Formula & Space group & System & experiment & Functional & Result \\
\hline
PbB$_{2}$O$_{3}$F$_{2}$ & P31m & - & - & DD-RSH-CAM with spin-orbit coupling & calculated band gap 7.78 eV \\
NdB6 & Pm-3m & - & density = 4.93 g/cm³ (cubic, 298 K) & PBE & crystallographic density D$_{x}$ 4.91 g/cc; energy relative to the most stable decomposition products -71 meV atom⁻¹; DOS at the Fermi level 0.11 per eV per atom \\
Mn$_{2}$Ni$_{2}$GeAs & P$\bar{4}$m2 & - & - & PBE & crystallographic density D$_{x}$ 7.09 g/cc; energy relative to the most stable decomposition products 60 meV atom⁻¹; cohesive energy per atom 4.19 eV/atom; DOS at the Fermi level 0.31 per eV per atom \\
FrAg3S2 & P-3m1 & - & - & HSEsol & calculated minimum direct band gap 3.12 eV; crystallographic density D$_{x}$ 5.28 g/cc; energy relative to the most stable decomposition products -46 meV atom⁻¹ \\
MnFe3Co2Si2 & P-4m2 & - & - & PBE & V/N 11.0 Å³/atom \\
MnCoB & P-62m & - & - & r2SCAN & magnetic moment per atom 1.35 Bohr magnetons per atom \\
SrCo(BO3)2 & R-3 & element: Li & - & derived from the filling of voids (a learned potential's choice of filling) & specific capacity Q at full Li insertion 99 mAh/g \\
Rb2CuTaS4 & F222 & - & Rb2CuTaS4 (Fddd): volume = 28.19 Å³/atom (diffraction) & r2SCAN+rVV10 & V/N 27.4 Å³/atom \\
NaAuTe & P6$_{3}$/mmc & - & - & HSE06 with spin-orbit coupling & calculated band gap 0.00 eV \\
LiVMoCl$_{6}$ & P312 & - & - & r2SCAN+U+rVV10 & E$_{form}$ -1.54 eV/atom \\
Sr$_{3}$Al$_{2}$P$_{4}$ & C2/c & - & - & r2SCAN+rVV10 & magnetic moment per atom 0.00 Bohr magnetons per atom \\
Ba$_{2}$PI$_{2}$ & C2/m & - & - & r2SCAN+rVV10 & crystallographic density D$_{x}$ 4.51 g/cc; cohesive energy per atom 3.91 eV/atom \\
GdPtSi & P6$_{3}$/mmc & - & - & PBE & magnetic moment per atom 0.00 Bohr magnetons per atom \\
Mn$_{4}$Rh$_{3}$Te$_{4}$ & P$\bar{4}$3m & - & - & r2SCAN & E$_{form}$ -0.44 eV/atom \\
Bi$_{2}$O$_{2}$Se (bismuth oxyselenide) & R$\bar{3}$ & - & Bi2O2Se (I4/mmm): volume = 18.49 Å³/atom (diffraction) & r2SCAN+D4 & V/N 21.0 Å³/atom \\
BaLaCuTe3 & Cmcm & - & - & r2SCAN+rVV10 & −ΔE$_{rxn}$ for O$_{2}$ uptake 7.40 eV per molecule; O$_{2}$ mass uptake (step 1) 0.8 % \\
Tl$_{3}$NbSe$_{4}$ & I$\bar{4}$3m & - & - & HSEsol & E$_{form}$ -0.62 eV/atom \\
AgZn$_{2}$AlTe$_{4}$ & I$\bar{4}$2m & - & - & r2SCAN & V/N 29.6 Å³/atom \\
Np2Ir3Al & P63/mmc & - & - & r2SCAN & V/N 17.9 Å³/atom \\
B$_{4}$O$_{5}$F$_{2}$ & Pnma & - & - & r2SCAN & calculated minimum direct band gap 9.68 eV \\
Nb$_{5}$Ni$_{2}$Os$_{11}$ & Cmmm & - & - & r2SCAN & magnetic moment per atom 0.00 Bohr magnetons per atom \\
RbSr2Nb3O10 & P4/mmm & - & - & HSE06 & calculated minimum direct band gap 3.44 eV; crystallographic density D$_{x}$ 4.94 g/cc; energy relative to the most stable decomposition products -2 meV atom⁻¹ \\
Ba$_{2}$CuO$_{2}$(CO$_{3}$) & I$\bar{4}$2m & - & - & r2SCAN & E$_{form}$ -2.17 eV/atom \\
FeO (iron monoxide) & P321 & - & FeO (R-3m): volume = 10.07 Å³/atom (8 K, diffraction) & r2SCAN+U & V/N 10.2 Å³/atom \\